DFT results

WC predicts that SnSb3 (space group Pmm2) (remark: doubtful) has a mean Fermi velocity of 6.313 10⁵ m/s.
HSE06 predicts that the cobalt scandium oxide CoSc<sub>2</sub>O (space group R-3m) has a formation energy of -1.38 eV per atom.
PBEsol predicts that Pb<sub>3</sub>CdS<sub>2</sub>Se<sub>2</sub> (space group R-3m) has a hole mass (harmonic mean over directions) of 0.343 m_e.
PET-OMat-S (machine-learned potential) gives CuAg<sub>3</sub> intermetallic (space group Pm-3m) a formation energy of 0.07 eV per atom.
LDA gives ScGaAl2O6 (space group P-3m1) (+3% uniaxial strain along [0001], other dimensions held) a computed smallest direct gap of 3.226 eV.
SOGGA predicts that Ag<sub>2</sub>GeS<sub>3</sub> (space group Cmc2<sub>1</sub>) (uniaxially strained by -2.4% along [010]) has an energy relative to the unstrained cell of 1.825 meV/atom and a uniaxial stress, positive in tension of -1.107 GPa.
r²SCAN+D4 predicts that Yb<sub>4</sub>P<sub>2</sub>O (space group I4/mmm) has an electron effective mass of 0.23 electron masses.
TASK predicts that the strontium magnesium sulfide Sr<sub>4</sub>MgS<sub>5</sub> (space group I4/mmm) has a hole mass (harmonic mean over directions) of 0.810 m_e.
SevenNet-0 (machine-learned potential) gives TiCo2NiSi4 (space group Pm) a formation energy of -0.52 eV per atom.
HSE06+D3 predicts that hafnium disulphide (HfS<sub>2</sub>) (space group Fd-3m) has a computed band gap of 1.33 eV. When HfS2 (CdI2-type layered hexagonal, P-3m1) is measured, the band gap is 2.01 eV (single crystal, 300 K, optical absorption).
HSE06 gives barium calcium tungstate (Ba<sub>2</sub>CaWO<sub>6</sub>) (space group C2/m) a volume of 14.8 Å³ per atom. Experiment gives Ba2CaWO6 (I4/m) a volume of 14.81 Å³/atom (diffraction).
PBEsol+SOC gives SrCaPt<sub>6</sub>Ga<sub>4</sub> intermetallic (space group P6/mmm) (remark: doubtful) a density of states within about 0.4 eV of the Fermi level of 0.269 states/eV per atom.
PET-OMAD-S (machine-learned potential) gives Rb<sub>4</sub>O<sub>8</sub>ICl<sub>3</sub> (space group Imm2) (uniaxially strained by +1% along [010]) an energy relative to the unstrained cell of 0.139 meV/atom and a uniaxial stress, positive in tension of 0.212 GPa.
LDA predicts that the hafnium zirconium vanadium sulfide HfZrVS<sub>6</sub> (space group Cm) (spin-unpolarized) has a density of states within about 0.4 eV of the Fermi level of 0.644 states/eV per atom.
B1WC gives the silver gold calcium oxide AgAuCaO<sub>2</sub> (space group C2/c) a computed smallest direct gap of 2.467 eV.
r²SCAN+D4 predicts that C2HCl5 (space group Pnma) has an electron effective mass of 1.77 electron masses.
r²SCAN predicts that Ag<sub>7</sub>Cu intermetallic (space group P4/mmm) (-2% biaxial strain parallel to (110)) has a density of states within about 0.2 eV of the Fermi level of 0.263 states/eV per atom, an energy relative to the unstrained cell of 5.729 meV/atom and a mean in-plane stress, positive in tension of -2.859 GPa.
rVV10 predicts that Ge<sub>8</sub>H<sub>24</sub>N<sub>6</sub>NiO<sub>4</sub> (space group P-1) has a density of 2.566 g/cm³, a mean distance to the nearest neighbour of 1.398 Å, a lattice constant a of 6.366 Å, a lattice constant b of 8.872 Å, a lattice constant c of 10.08 Å and a mean distance from the Ge site to its first shell of neighbours of 1.545 Å.
r²SCAN+D3(BJ) predicts that AlPSe (space group P21/m) has a hole mass (harmonic mean over directions) of 0.885 m_e, a shear modulus (Hill average) of 12.36 GPa, a Young's modulus (Hill average) of 31.38 GPa and a Poisson's ratio (Hill average) of 0.270.
GFN1-xTB (tight binding) predicts that B<sub>2</sub>PN (space group I-42d) has a hole mass (harmonic mean over directions) of 1.414 m_e, a shear modulus (Hill average) of 205.2 GPa, a Young's modulus (Hill average) of 480.4 GPa, an elastic constant C11 of 462.4 GPa and an elastic constant C12 of 133.1 GPa.
PET-OMat-S (machine-learned potential) gives the lead magnesium zinc telluride PbMg<sub>2</sub>ZnTe<sub>4</sub> (space group Pmm2) a formation energy of -0.59 eV per atom.
PBEsol predicts that La<sub>2</sub>Cu<sub>2</sub>AlGa<sub>5</sub> intermetallic (space group Amm2) (uniaxially strained by +2.4% along [001]) has a volume of 18.8 Å³ per atom.
HSE06 gives MgCu<sub>2</sub>SiSSe<sub>3</sub> (space group P1) (P1 ordering, 67% unlike pairs) a density of 4.343 g/cm³ and a mean distance to the nearest neighbour of 2.286 Å.
HSE06+D3 predicts that C<sub>2</sub>H<sub>8</sub>ClN<sub>5</sub>O (space group P-1) (2 GPa) has a longest distance from O to its first shell of neighbours of 0.982 Å and a change in volume of -9.588 %.
r²SCAN gives CuSn<sub>4</sub> intermetallic (space group P3<sub>1</sub>21) an elastic constant C33 of 74.91 GPa, an elastic constant C44 of 11.29 GPa, a Poisson's ratio (Hill average) of 0.403, a longitudinal speed of sound in a polycrystal of 2.995 km/s, a transverse speed of sound in a polycrystal of 1.210 km/s and an elastic Debye temperature of 140.5 K.
r²SCAN predicts that CaSrZn<sub>2</sub>Sn<sub>2</sub> intermetallic (space group P-3m1) (cell parameters taken from BaSrZn<sub>2</sub>Sn<sub>2</sub>) has a density of states within about 0.2 eV of the Fermi level of 0.238 states/eV per atom.
r²SCAN+rVV10 predicts that scandium(III) selenide (Sc<sub>2</sub>Se<sub>3</sub>) (space group Pnma) has a density of 5.147 g/cm³, a mean distance to the nearest neighbour of 2.748 Å, a lattice constant a of 10.56 Å, a lattice constant b of 3.776 Å, a lattice constant c of 10.57 Å and a mean distance from the Sc site to its first shell of neighbours of 2.773 Å. Experiment gives Sc2Se3 (Sc2S3 type, orthorhombic, Fddd) a density of 4.55 g/cm³ (298 K).
BLYP predicts that PbSi7C3Ge5 (space group R3m) (at 4 GPa) has a density of states within about 0.4 eV of the Fermi level of 0.095 states/eV per atom.
AK13 gives K4LiCuAsP (space group Cm) an electron effective mass of 0.87 electron masses.
rSCAN predicts that CsICl<sub>6</sub> (space group R-3) has a computed band gap of 2.60 eV.
r²SCAN gives Ti4IrCo (space group P4/mmm) (+3.6% shear strain between [100] and [001]) (remark: doubtful) a largest spin moment on one atom of 1.098 μB.
PBEsol gives the lead magnesium zinc sulfide Pb<sub>2</sub>MgZnS<sub>4</sub> (space group Pmm2) (remark: doubtful) a mean electronic relative permittivity of 11.69 and a long-wavelength refractive index (mean over directions) of 3.419.